compound	space group	case	method	remark	result	lab value
TaNbO5	I4mm	-	DFT (LDA)	-	calculated band gap 1.21 eV	-
NbS	P-6m2	-	rSCAN	-	density of states within about 0.2 eV of the Fermi level 0.610 states/eV per atom; mean Fermi velocity 5.797 10⁵ m/s	-
bcc In	-	-	DFT-PBEsol	-	density of states within about 0.2 eV of the Fermi level 0.465 states/eV per atom; mean Fermi velocity 14.96 10⁵ m/s; elastic constant C11 42.98 GPa; elastic constant C12 45.33 GPa; elastic constant C44 11.51 GPa	-
Cs2HgTe	Fm-3m	-	DFT-HSE06	-	calculated smallest direct gap 2.472 eV	-
rock-salt VC	-	-0.8% biaxial strain parallel to (001)	GFN1-xTB (tight binding)	without LO-TO splitting	highest zone-center phonon 458 cm⁻¹	-
Fe	Fm-3m	-	DFT-PBEsol	doubtful	elastic constant C44 266.1 GPa; Poisson's ratio (Hill average) 0.253; longitudinal speed of sound in a polycrystal 7.794 km/s; transverse speed of sound in a polycrystal 4.485 km/s; elastic Debye temperature 691.6 K	Fe (Im-3m): longitudinal speed of sound 5.85 km/s (plate (bulk) velocity), transverse speed of sound 3.2 km/s (isotropic average), Debye temperature 467 K (bulk Fe, approximate value); Fe (α, Im-3m): Poisson's ratio 0.29 (298 K)
K10N3I	P-6m2	-	revPBE+D3(BJ)	-	calculated band gap 0.00 eV	-
Ag2CdSn	P3m1	+1.5% biaxial strain in the (10-10) plane	DFT-PBE	-	volume 21.6 Å³ per atom	-
LiCo4Au2Cd	Pmmm	-	DFT (LDA)	-	formation energy 0.32 eV per atom	-
BaVO2S	P4/mmm	-	DFT-PBEsol	-	density 5.593 g/cm³; mean distance to the nearest neighbour 2.242 Å; lattice constant a 4.040 Å; lattice constant c 4.591 Å; mean distance from the V site to its 4 nearest neighbours 2.020 Å	-
Mg2Cd2I5Cl3	-	isolated sheet, in-plane strain: +4%, biaxial	DFT (LDA)	-	electron affinity 4.11 eV	-
Ga3NPAs	P3m1	+3.6% biaxial strain parallel to (11-20)	DFT (LDA)	-	density of states within about 0.2 eV of the Fermi level 0.092 states/eV per atom; energy relative to the unstrained cell 24.76 meV/atom; mean in-plane stress, positive in tension 5.793 GPa	-
BaPbO3	Imma	+1% uniaxial strain along [100], other dimensions held	DFT-PBEsol	without LO-TO splitting	highest zone-center phonon 581 cm⁻¹	-
La2Co3	Cmce	+0.8% strain applied along the [001] axis	DFT-PBEsol	-	longest distance from Co to its first shell of neighbours 2.415 Å; mean transverse strain -0.359 %	-
AlMo	Cmmm	same cell size and shape as TiMo	DFT-PBE	-	calculated band gap 0.00 eV	-
Ba2FeNbO6	P4/mmm	+2% biaxial strain in the (001) plane	DFT-PBEsol	-	strain normal to the (001) plane -2.122 %	-
AlBN2	Amm2	-	rVV10	-	electron effective mass 0.45 electron masses	-
LaCeH6	R-3m	-3.6% biaxial strain in the (11-20) plane	PET-OMat-S (machine-learned potential)	-	energy relative to the unstrained cell 13.43 meV/atom; mean in-plane stress, positive in tension -5.998 GPa	-
AgAl3	Pm-3m	-	DFT (LDA)	-	density of states within about 0.2 eV of the Fermi level 0.338 states/eV per atom; mean Fermi velocity 12.93 10⁵ m/s	-
BaAlGeH	P3m1	-	DFT (LDA)	-	volume 20.1 Å³ per atom	volume 21.32 Å³/atom (300 K, diffraction)
CaAl2	P6/mmm	started as P-3m1	DFT-PBE	doubtful	mean Fermi velocity 7.689 10⁵ m/s	-
Hg2CrO4	I4/mmm	-	revPBE+U	-	calculated band gap 0.00 eV	-
CaMg2Sb2	P-3m1	-0.75% biaxial strain parallel to (0001)	PET-OMAD-S+D3(BJ) (machine-learned potential)	-	energy relative to the unstrained cell 0.960 meV/atom; mean in-plane stress, positive in tension -0.784 GPa	-
YScInN3	I4mm	-	DFT-PBEsol	-	volume 12.8 Å³ per atom	-
hexagonal diamond Sn	P63/mmc	-	DFT-r2SCAN	without LO-TO splitting	highest zone-center phonon 194 cm⁻¹	Sn (β-Sn, I41/amd): highest zone-centre phonon 126.6 cm⁻¹ (Γ5 mode, zero-pressure value of fit to pressure data, Raman spectroscopy)
RuAu4	R-3m	-	DFT-PBE	-	magnetic moment 0.20 μB per atom	-
Sb3AgSn	Cm	on the lattice of In3AgSn	DFT-PBEsol	-	density of states within about 0.2 eV of the Fermi level 0.525 states/eV per atom	-
B2 PtAl	Pm-3m	-	MEAM (force field)	without LO-TO splitting	highest zone-center phonon 353 cm⁻¹	-
SnPtS2Se2	-	isolated sheet	DFT-PBE	-	ionization energy 5.42 eV	-
LaYO3	P3m1	-0.75% uniaxial strain along [0001]	GW (G0W0 from PBE)	-	calculated band gap 5.66 eV	-
CuSnAl2S5	P3m1	pressure: 4 GPa	DFT-PBE	-	density of states within about 0.2 eV of the Fermi level 0.325 states/eV per atom	-
CoNiGe2	Pmc21	+1% biaxial strain parallel to (100)	DFT-PBE	-	longest distance from Ni to its first shell of neighbours 2.893 Å; strain normal to the (100) plane -1.586 %	-